Simulation summary

| Crystal | Space group | Case | Method | Remark | Result | expt. |
|---|---|---|---|---|---|---|
| Ba2LaNbO6 | C2/m, No. 12 | - | AM05 | - | cell volume per atom 16.0 Å^3/atom | volume = 16.10 Å³/atom (diffraction) |
| ScMn3Pb2 | P-3m1, No. 164 | - | PBEsol+SOC | not the ground state; doubtful: the cell and its end members may not have kept one structure | energy of mixing ΔE_mix (reference states: Sc2Pb and Mn2Pb, both in space group P63/mmc) -86.95 meV per atom | - |
| AgInSe2O8 | C2/m, No. 12 | - | DFT-r2SCAN | without LO-TO splitting | highest-frequency Γ mode without LO–TO splitting 953 cm-1 | - |
| HfZrSnS6 | Cm, No. 8 | +1% biaxial strain in the (001) plane | PET-MAD-S 1.6+D3(BJ) (machine-learned potential) | without LO-TO splitting | highest-frequency Γ mode without LO–TO splitting 335 cm-1 | - |
| fcc platinum | - | +3% uniaxial strain along [001] | DFT-PBEsol | - | electron-phonon resistivity at 300 K 8.2 uOhm cm | unstrained Pt (Fm-3m): resistivity = 10.6 μΩ cm (wire) |
| LaYV2O8 | I-4m2, No. 119 | at 9 GPa | r2SCAN+SOC | - | computed band gap Eg 3.38 eV | - |
| ZrPt8 | I4/mmm, No. 139 | on the lattice of WPt8 | DFT-r2SCAN | - | minimum optical phonon frequency ω_min at the Γ point (imaginary modes negative) 95.64 cm-1 | - |
| chromium ditelluride | Cmcm, No. 63 | - | optPBE-vdW | - | cell volume per atom 26.3 Å^3/atom | - |
| B11 TiAg | P4/nmm | +0.8% uniaxial strain along [110] | DFT-r2SCAN | - | average Poisson strain -0.316 % | - |
| MgTiAgIn | P4mm | - | SG4 | - | cell volume per atom 18.6 Å^3/atom | - |
| CoIn2 | P4/mmm, No. 123 | - | BEEF-vdW | - | elastic Debye temperature θD 283.0 K | - |
| La2NiGa | R3m, No. 160 | - | MACE-MPA-0 (machine-learned potential) | doubtful: it relaxed to a cell whose proportions differ from the given one's by over 8% | bulk modulus 45 GPa | - |